First-principles data

Within r²SCAN, cubic GeS [Fm-3m] (on the lattice of GeSe) is found to have a Poisson's ratio (Hill average) of 0.132, a longitudinal speed of sound in a polycrystal of 4.932 km/s, a transverse speed of sound in a polycrystal of 3.211 km/s and an elastic Debye temperature of 372.9 K.

cubic CaO₃Ti was studied in GW (G0W0 from PBE), where its calculated smallest direct gap equals 3.887 eV. As measured, CaO3Ti (orthorhombic perovskite, Pnma) has a smallest direct gap of 3.5 eV (Gamma-Gamma, approximate).

Within HSE06, monoclinic Ge₂N₄Si [Cc] (-3% uniaxial strain along [010], other dimensions held) is found to have a calculated smallest direct gap of 4.586 eV.

trigonal PdPt₂ [P-3m1] was studied in GGA-PBE, where its lattice constant a equals 2.791 Å, its lattice constant c equals 6.878 Å, its density equals 17.77 g/cm³ and its mean distance to the nearest neighbour equals 2.790 Å.

hcp La [P6₃/mmc] (+0.8% biaxial strain in the (0001) plane) was studied in r²SCAN, where its density of states within about 0.2 eV of the Fermi level equals 1.918 states/eV per atom, its energy relative to the unstrained cell equals 0.840 meV/atom and its mean in-plane stress, positive in tension equals 0.416 GPa.

Within PET-OMat-S+D3(BJ) (machine-learned potential), orthorhombic CuIn₅S₄Se₄ [Cmm2] (-1.5% uniaxial strain along [010]) is found to have an energy relative to the unstrained cell of 0.826 meV/atom and a uniaxial stress, positive in tension of -0.705 GPa.

Within PBE+U, cubic CsLiO₄W [F-43m] is found to have a calculated smallest direct gap of 4.465 eV.

Within GGA-PBE, hexagonal HfSiTi [P6₃/mmc] is found to have a volume of 16.8 Å³ per atom.

A sheet of FeI2 (+2% uniaxial strain along a shortest lattice vector) was studied in GGA-PBEsol, where its net moment equals 1.33 μB per atom.

Within SevenNet-l3i5 (machine-learned potential), trigonal Cu₂HgO₄Si [P-3m1] (remark: without LO-TO splitting) is found to have a top optical phonon of 669 cm⁻¹.

Within EAM (force field), tetragonal CoNiPd [I4mm] is found to have a volume of 12.5 Å³ per atom.

trigonal LuNi₃Sb₃Y₂ [P3m1] (-1% uniaxial strain along [11-20]) was studied in PET-MAD-S 1.6+D3(BJ) (machine-learned potential), where its volume equals 20.3 Å³ per atom.

Within GGA-PBE, TaNbO5 [Pmc21] (remark: doubtful) is found to have a hole mass (harmonic mean over directions) of 5.164 m_e.

Within PBE+D3(BJ), orthorhombic SSeSn [I2₁2₁2₁] is found to have a lowest optical phonon at the zone centre (negative if imaginary) of 33.19 cm⁻¹.

Within GLLB-SC, 6H-CSi [P6₃mc] (-0.5% uniaxial strain along [11-20]) (remark: doubtful: the k-points may have missed a band edge, or a crossing of bands) is found to have a mean electron mass of 0.59 electron masses. When unstrained CSi (6H, P63mc) is measured, the electron mass is 0.61 m_e.

orthorhombic CdP₂ was studied in HSE03, where its calculated smallest direct gap equals 2.328 eV. In experiments on CdP2 (P43212), the band gap is 2.02 eV (single crystal, 293 K).

orthorhombic Nb₃Si₈W [Immm] was studied in GGA-PBE, where its density of states within about 0.4 eV of the Fermi level equals 0.284 states/eV per atom.

CrTaTe4 [P-6m2] was studied in rev-vdW-DF2 (remark: doubtful: the cells may be in different spin or electronic states, so their differences needn't come from the stated change), where its net moment equals 0.34 μB per atom.

cubic V [Im-3m] was studied in revPBE, where its bulk modulus equals 174 GPa. In experiments on V (Im-3m), the bulk modulus is 158 GPa.

tetragonal NaPd₃ [I4/mmm] (+1% biaxial strain in the (001) plane) was studied in PET-OMat-S (machine-learned potential), where its volume equals 16.3 Å³ per atom.

tetragonal GeSiTa [I4mm] (+0.75% biaxial strain in the (001) plane) was studied in PET-OMAD-S (machine-learned potential), where its energy relative to the unstrained cell equals 1.657 meV/atom and its mean in-plane stress, positive in tension equals 2.273 GPa.

Within rigid-ion Morse (force field), Mg2SiO4 [P-3m1] (+1.5% biaxial strain in the (10-10) plane) is found to have a volume of 10.9 Å³ per atom. When unstrained Mg2SiO4 (Pnma) is measured, the volume is 10.37 Å³/atom (diffraction).

orthorhombic Mg₂PbS₄Sn [Cmmm] was studied in PET-OMAD-S (machine-learned potential), where its energy of formation equals -0.87 eV per atom.

Within GGA-PBEsol, B2 MgSc [Pm-3m] is found to have a volume of 22.6 Å³ per atom.